Computed values

MgAg2SiTe4 [I-42m] was studied in DFT-PBEsol, where its electron effective mass m* equals 0.09 m_0.
GeSi3 [#59] (+3% biaxial strain in the (001) plane) was studied in DFT (r2SCAN), where its volume equals 21.5 A^3/atom.
Within hybrid DFT (HSE06), WO3 [#57] (-1.5% uniaxial strain along [100]) is found to have a computed bandgap energy of 2.72 eV. When WO3 (P21/c) is measured, the band gap is 2.8 eV (n-type).
SnGaTi4 [#187] was studied in PET-OMAD-S (machine-learned potential) (remark: without LO-TO splitting), where its maximum zone-center phonon frequency (no LO-TO splitting) equals 305 cm^-1.
Within DFT (r2SCAN), Zn2MgTe3 [#36] is found to have a softest optical mode frequency at q = 0 (negative if unstable) of 36.53 cm^-1, an average lattice thermal conductivity at room temperature of 9.547 W/m·K and a lattice thermal conductivity (κxx + κyy + κzz)/3 at room temperature with one isotope per element of 9.843 W/m·K.
Pt4SSe7 [#156] was studied in optB86b-vdW, where its DOS within ~0.4 eV of EF equals 0.243 states/eV per atom.
Ge4Sn [#12] was studied in DFT (r2SCAN), where its DOS within ~0.4 eV of EF equals 0.034 states/eV per atom.
Within DFT (r2SCAN), Al3GaInN5 [#44] is found to have a heat of formation of -1.07 eV/atom.
Within DFT (r2SCAN), NbTaLi2O4 [#164] (2 + 2 superlattice) is found to have a hole effective mass (harmonic mean over directions) of 0.850 m_0.
Within DFT (r2SCAN), Cs4SeTe [#123] is found to have a softest optical mode frequency at q = 0 (negative if unstable) of 38.23 cm^-1.
Within HISS, TiGa3InSb5 [#160] is found to have a largest single-site spin moment (m_max) of 1.224 μ_B.
Within MACE-MPA-0 (machine-learned potential), Ti3ZnAl2 [P4/mmm] is found to have a heat of formation of -0.35 eV/atom.
Within SevenNet-l3i5 (machine-learned potential), Ti5VAl2C4 [P3m1] is found to have a heat of formation of -0.79 eV/atom.
Within DFT (LDA), As2S5 [#43] is found to have a hole effective mass (harmonic mean over directions) of 0.621 m_0, a Hill shear modulus of 8.46 GPa, an aggregate Young's modulus Y (VRH) of 21.50 GPa, a ν_VRH of 0.271 and a longitudinal sound velocity vl (polycrystalline) of 2.986 km s⁻¹. In experiments on As2S5 (amorphous), the longitudinal speed of sound is 2.22 km/s.
Within DFT-PBEsol, InAl3N4 [Pm] is found to have a hole effective mass (harmonic mean over directions) of 0.695 m_0, a Hill shear modulus of 96.16 GPa, an aggregate Young's modulus Y (VRH) of 245.3 GPa, a ν_VRH of 0.276 and a hardness (Vickers, empirical estimate) of 14.52 GPa.
Within DFT (r2SCAN), Al4P2AsSb [#38] (-1.5% biaxial strain in the (001) plane) is found to have a softest optical mode frequency at q = 0 (negative if unstable) of 60.56 cm^-1, an average lattice thermal conductivity at room temperature of 40.92 W/m·K and a lattice thermal conductivity (κxx + κyy + κzz)/3 at room temperature with one isotope per element of 41.66 W/m·K.
Zn3Sc6CdMg2 [#65] was studied in PET-MAD-S 1.6 (machine-learned potential), where its bulk modulus B0 equals 64 GPa.
Within DFT-PBEsol, Al2PAs [#166] (+2.4% biaxial strain in the (0001) plane, other dimensions held) (remark: without LO-TO splitting) is found to have a maximum zone-center phonon frequency (no LO-TO splitting) of 329 cm^-1.
Within SevenNet-l3i5+D3(BJ) (machine-learned potential), CdMgGe2P3As [#1] is found to have a heat of formation of -0.17 eV/atom.
Within SCAN+rVV10, TiSi3C4 [#160] is found to have a computed direct gap Eg,dir of 1.788 eV.
Within DFT-PBEsol, In2PSb [#160] (at 1.5 GPa) is found to have a DOS within ~0.2 eV of EF of 0.049 states/eV per atom.
Within DFT (r2SCAN), IrCo3Si4 [R3] is found to have a c44 of 106.7 GPa, a ν_VRH of 0.310, a longitudinal sound velocity vl (polycrystalline) of 6.692 km s⁻¹, a vt (polycrystal) of 3.513 km s⁻¹ and a Debye temperature (elastic) of 520.9 K.
SrBaF2 [#166] (+1.5% biaxial strain in the (0001) plane) was studied in hybrid DFT (HSE06), where its volume equals 29.2 A^3/atom.
Within MACE-MPA-0 (machine-learned potential), Zn2SSe [#122] (-0.5% biaxial strain in the (110) plane) is found to have a softest optical mode frequency at q = 0 (negative if unstable) of 74.27 cm^-1.
AuAg2MnS4 [#121] was studied in r²SCAN+rVV10, where its net magnetization equals 0.27 μ_B/atom.
ScLaO3 [#161] (on the lattice of YScO3) was studied in GW (G₀W₀@r²SCAN), where its computed direct gap Eg,dir equals 6.683 eV. Experiment gives unstrained ScLaO3 (Pnma) a band gap of 6.0 eV (onset of optical conductivity).
GaTaHfC [#164] was studied in optB88-vdW, where its computed bandgap energy equals 0.00 eV.
MgSrCa2 [#65] was studied in hybrid DFT (HSE06), where its DOS within ~0.4 eV of EF equals 0.867 states/eV per atom and its largest normal-mode wavenumber at the simulation cell's Brillouin-zone center equals 184.3 cm^-1.
WV2HfN4 [#25] was studied in DFT (r2SCAN), where its DOS within ~0.2 eV of EF equals 0.315 states/eV per atom.
Ga4Te5Se [#1] was studied in DFT (r2SCAN), where its volume equals 31.2 A^3/atom.
Within r²SCAN+rVV10, HfSn2SiO6 [#146] (-3% biaxial strain in the (0001) plane, other dimensions held) is found to have a nearest-neighbor distance averaged over all atoms of 1.875 Å, a shortest Sn–neighbor distance in the first coordination shell of 2.109 Å and a longest Sn–X distance (X = first-shell neighbor) of 2.114 Å.
Within DFT (r2SCAN), Ti2BiNaO6 [#25] is found to have a hole effective mass (harmonic mean over directions) of 1.563 m_0.